Calculated properties

Q: What does r2SCAN give for NiB4 in R-3m?
A: The volume is 7.3 Å³/atom.

Q: What does r²SCAN+rVV10 give for orthorhombic BaCd2O3 in Pmmn?
A: The volume is 15.8 Å³/atom.

Q: What does r2SCAN give for K2Ga2Sb2O7 in P-3m1?
A: The volume is 18.1 Å³/atom.

Q: What does r²SCAN+U give for DyGaO3 in Pnma?
A: The volume is 10.9 Å³/atom.

Task: estimate the HSE06 result for orthorhombic beryllium silicon nitride in Pna2_1.
Answer: volume 8.3 Å³/atom
As measured, it has a volume of 8.36 Å³/atom (diffraction).

Q: What does r2SCAN give for scheelite europium orthovanadate?
A: The volume is 12.3 Å³/atom.

Q: What does r2SCAN give for CsTe2S4 in P21/c?
A: The volume is 36.9 Å³/atom.

Q: What does r2SCAN give for Co in Fm-3m?
A: The volume is 10.8 Å³/atom.
Measurements on Co (Fm-3m) find a volume of 11.17 Å³/atom (diffraction).

Q: What does PBEsol give for monoclinic Cd2Ge2Sb3N in C2?
A: The volume is 25.2 Å³/atom.

Task: estimate the r2SCAN result for Ni6InPb in P4/mmm.
Answer: volume 13.0 Å³/atom

Q: What does r2SCAN give for rhombohedral Sr6Nb7O21 in R-3?
A: The volume is 13.3 Å³/atom.

Task: estimate the r2SCAN result for MgBeSi2N4 in I-4.
Answer: volume 9.4 Å³/atom

Q: What does HSE06 give for orthorhombic Ti2Sn3O10 in Cmm2?
A: The volume is 11.3 Å³/atom.

Q: What does HSE06 give for rhombohedral ordered Ba0.6Sr0.4Cl2 in R-3m?
A: The volume is 31.2 Å³/atom.

Q: What does r2SCAN give for rhombohedral barium nitride hydride in R-3m?
A: The volume is 24.0 Å³/atom.
Measurements on it find a volume of 23.97 Å³/atom (293 K, diffraction).

Q: What does r2SCAN give for orthorhombic Th3Si4 in Immm?
A: The volume is 22.6 Å³/atom.

Task: estimate the r2SCAN result for Hf2Ni3Si in P63/mmc.
Answer: volume 13.7 Å³/atom

Q: What does r2SCAN give for trigonal SrPt2O6 in P-31m?
A: The volume is 14.1 Å³/atom.

Q: What does HSE06 give for tetragonal CaV4O9 in P4/n?
A: The volume is 12.6 Å³/atom.
In the lab, CaV4O9 (P4/n) shows a volume of 12.42 Å³/atom (diffraction).

Task: estimate the r²SCAN+rVV10 result for Co3Ga2 in P4/mmm.
Answer: volume 11.5 Å³/atom

Q: What does r2SCAN give for magnesium oxide?
A: The volume is 9.2 Å³/atom.
In the lab, MgO (Fm-3m) shows a volume of 9.34 Å³/atom (296 K, diffraction).

Task: estimate the rev-vdW-DF2 result for tetragonal KIrAs in P4/nmm.
Answer: volume 27.5 Å³/atom

Q: What does r2SCAN give for trigonal lithium strontium orthosilicate in P3_121?
A: The volume is 11.3 Å³/atom.

Task: estimate the r2SCAN result for CsAsF6 in R-3.
Answer: volume 17.0 Å³/atom

Q: What does r2SCAN give for monoclinic NaCr2S4 in P2/m?
A: The volume is 19.8 Å³/atom.

Task: estimate the r2SCAN result for orthorhombic AgCu2PS4 in Pmn2_1.
Answer: volume 18.5 Å³/atom

Task: estimate the r²SCAN0 result for SrHfO3 in R-3c.
Answer: volume 13.6 Å³/atom

Task: estimate the r2SCAN result for orthorhombic LiLaNi in Pnma.
Answer: volume 20.5 Å³/atom

Task: estimate the r²SCAN+rVV10 result for monoclinic GeI2Br2 in C2/c.
Answer: volume 38.1 Å³/atom

Task: estimate the r2SCAN result for orthorhombic NbVCo in Amm2.
Answer: volume 13.9 Å³/atom

Task: estimate the r2SCAN result for tetragonal K4Ta3O10 in I4/mmm.
Answer: volume 14.0 Å³/atom

Q: What does r2SCAN give for BeTe in F-43m?
A: The volume is 22.6 Å³/atom.